Computed values

With PET-OMat-S (machine-learned potential), we obtain for Au10BiIn [C2] (biaxially strained by -1% in the (100) plane) an atomic volume of 19.2 Å^3/atom.

Calculations on NiSe [P42/mmc] with GGA-PBE yield an atomic volume of 19.4 Å^3/atom. Measurements on NiSe (P63/mmc) find a volume of 15.55 Å³/atom (diffraction).

Calculations on MoReTe4 [P-6m2] with rVV10 yield an atomic volume of 26.8 Å^3/atom.

With vdW-DF2, we obtain for Cr2F5 [C2/c] (spins ferromagnetic) an atomic volume of 13.2 Å^3/atom. Experimentally, Cr2F5 (C2/c) has a volume of 12.85 Å³/atom (diffraction).

Calculations on ordered PbSe0.5Te0.5 [R-3m] with optB88-vdW yield an atomic volume of 32.3 Å^3/atom.

With GGA-PBEsol, we obtain for Bi4AsO4I [C2/m] (-0.75% uniaxial strain along [001]) an atomic volume of 19.5 Å^3/atom.

Calculations on AlN2Y [R3m] with GGA-PBE yield an atomic volume of 14.5 Å^3/atom.

With LDA, we obtain for BaPb3 [R-3m] an atomic volume of 31.3 Å^3/atom.

Calculations on LiCo3O6 [C2/m] (+2% biaxial strain in the (001) plane) with vdW-DF-C09 yield an atomic volume of 9.8 Å^3/atom.

Calculations on Pb2TiSnO6 [I4mm] with SevenNet-l3i5 (machine-learned potential) yield an atomic volume of 13.5 Å^3/atom.

Calculations on CoTi2 [Fm-3m] with GGA-PBEsol yield an atomic volume of 15.5 Å^3/atom. When CoTi2 (Fd-3m) is measured, the volume is 12.70 Å³/atom (diffraction).

With PET-OMat-S (machine-learned potential), we obtain for AgAu2CuNa12O8 [Amm2] (biaxially strained by -2% in the (001) plane) an atomic volume of 17.7 Å^3/atom.

Calculations on ordered In0.5Ga0.5Sb [P3m1] (2 GPa) with PET-OMat-S (machine-learned potential) yield an atomic volume of 31.8 Å^3/atom.

Calculations on ordered InAs0.5Sb0.5 [Cm] with GGA-PBEsol yield an atomic volume of 24.6 Å^3/atom.

Calculations on rhombohedral I3Sb (4 GPa) with PBE+D3(BJ) yield an atomic volume of 34.1 Å^3/atom. Measurements on I3Sb (R-3) at ambient pressure find a volume of 42.20 Å³/atom (diffraction).

Calculations on CdCr3Mn4O12 [R-3] with PBE+U yield an atomic volume of 10.5 Å^3/atom.